{"formula": "NbRu2Al", "sg": "Fm-3m", "case": "at 4.5 GPa", "xc": "GGA-PBEsol", "length of lattice vector a [Å]": 6.087, "D_calc [g/cc]": 9.482, "avg. NN distance rNN [Å]": 2.636, "minimum first-shell distance around Ru [Å]": 2.636, "distance from ruthenium to the furthest atom in its first coordination sphere [Å]": 2.636, "ΔV/V0 [%]": -1.712, "observed": "NbRu2Al (Fm-3m) at ambient pressure: a = 6.15 Å (295 K, powder X-ray diffraction)"}
{"formula": "In1 Nb1 O4", "sg": "#115", "case": "at 6 GPa", "xc": "r²SCAN", "remark": "doubtful", "electron band mass [m₀]": 0.73}
{"formula": "Al1 P1", "sg": "#216", "case": "on the lattice of AlAs", "xc": "TPSS", "K0 [GPa]": 51, "observed": "unstrained Al1 P1 (F-43m): bulk modulus 95 GPa"}
{"formula": "Ag3 As1 Ca3 P2", "sg": "#143", "xc": "rVV10", "remark": "doubtful: it includes the strain energy of another functional's geometry", "heat of formation [eV/atom]": -0.77}